Calculated properties

With PBEsol, we obtain for VCu (space group P4/mmm) an electronic DOS in a window of about ±0.2 eV centered on the Fermi energy of 1.088 states/eV per atom, a mean carrier speed at the Fermi energy of 4.043 10⁵ m/s, an elastic constant C<sub>11</sub> of 332.1 GPa, an elastic constant C<sub>12</sub> of 70.74 GPa, an elastic constant C<sub>13</sub> of 157.4 GPa and an elastic constant C<sub>33</sub> of 249.3 GPa.
Calculations on Ga<sub>4</sub>Al<sub>2</sub>PSb<sub>5</sub> (space group P3m1) (+0.75% [1-100] uniaxial strain) with HSEsol yield a calculated band gap E<sub>g</sub> of 0.35 eV.
Calculations on VRe (space group P2<sub>1</sub>/m) with RPA@r²SCAN yield a relative energy vs. the Imma polymorph of 41.04 meV atom⁻¹.
With r2SCAN, we obtain for manganese metagermanate ilmenite ((0001) biaxial strain, ε = -0.5%) an a of 4.992 Å, a c-axis lattice parameter of 14.43 Å, a crystal density of 5.617 g/cm^3, a mean nearest-neighbor separation of 1.915 Å, a distance from manganese to the closest atom in its first coordination shell of 2.081 Å and a longest Mn–neighbour distance in the first coordination sphere of 2.321 Å. When unstrained MnGeO3 (R-3) is measured, a = 5.015, c = 14.324 Å (X-ray diffraction). When unstrained MnGeO3 (orthopyroxene, Pbca) is measured, the density is 4.777 g/cm³ (calculated from lattice constants, X-ray diffraction).
With r2SCAN, we obtain for Ni<sub>2</sub>AuIn<sub>2</sub> (space group P3m1) a crystal density of 10.72 g/cm^3, a mean nearest-neighbor separation of 2.573 Å, an a of 4.303 Å, a c-axis lattice parameter of 5.253 Å and an average of the 11 shortest interatomic distances from the Au site of 2.834 Å.
Calculations on Co<sub>3</sub>Ga (space group Pm-3m) ((001) biaxial strain, ε = -2%) with WC yield a total magnetic moment per atom of 0.97 μB/atom.
Calculations on C<sub>10</sub>H<sub>2</sub>I<sub>2</sub>O<sub>2</sub>S<sub>2</sub> (space group P2<sub>1</sub>/c) with r²SCAN+D4 yield a volume per atom of 16.3 Å3/atom. When it is measured, the volume is 16.37 Å³/atom (93 K, diffraction).
With PBEsol, we obtain for LiYbCd (space group P-6m2) a volume per atom of 24.1 Å3/atom.
Calculations on C<sub>8</sub>H<sub>6</sub>I<sub>4</sub> (space group P-1) with PET-OMAD-S+D3(BJ) (machine-learned potential) (remark: without LO-TO splitting) yield a highest-frequency Γ mode without LO–TO splitting of 3064 cm⁻¹.
Calculations on TiNi<sub>5</sub> (space group Cmmm) ((001) biaxial strain, ε = +1.5%) with LDA yield an electronic DOS in a window of about ±0.2 eV centered on the Fermi energy of 1.049 states/eV per atom.
Calculations on PdCu4 (space group P42/m) (+2.4% biaxial strain in the (001) plane) with PET-MAD-S 1.6 (machine-learned potential) yield a volume per atom of 12.4 Å3/atom. When unstrained PdCu4 (P42/m) is measured, the volume is 12.44 Å³/atom (diffraction).
With PBEsol, we obtain for Ca<sub>2</sub>USb<sub>2</sub>O<sub>10</sub> (space group C2/m) a minimum optical phonon frequency ω<sub>min</sub> at the Γ point (imaginary modes negative) of -141.3 cm⁻¹, a mean electronic dielectric constant ε<sub>∞</sub> of 4.039 and a static refractive index n(0) averaged over directions of 2.010.
Calculations on Mg<sub>2</sub>PbCl<sub>6</sub> (space group P-31m) ((0001) biaxial strain, ε = -1.5%) with RS-DDH yield a calculated minimum direct energy gap of 6.234 eV.
Calculations on C<sub>12</sub>H<sub>4</sub>I<sub>4</sub>O<sub>2</sub>S<sub>4</sub> (space group P-1) (at 4.5 GPa) with rVV10 yield a volume per atom of 14.3 Å3/atom. In the lab, C12H4I4O2S4 (P-1) at ambient pressure shows a volume of 17.76 Å³/atom (300 K, diffraction).
Calculations on Zn<sub>2</sub>PbTe<sub>4</sub> (space group I-42m) with LDA yield a volume per atom of 30.5 Å3/atom.
Calculations on CdSn<sub>2</sub>O<sub>2</sub>Br<sub>2</sub> (space group C2/m) with r²SCAN+rVV10 yield an electron effective mass of 0.45 mₑ.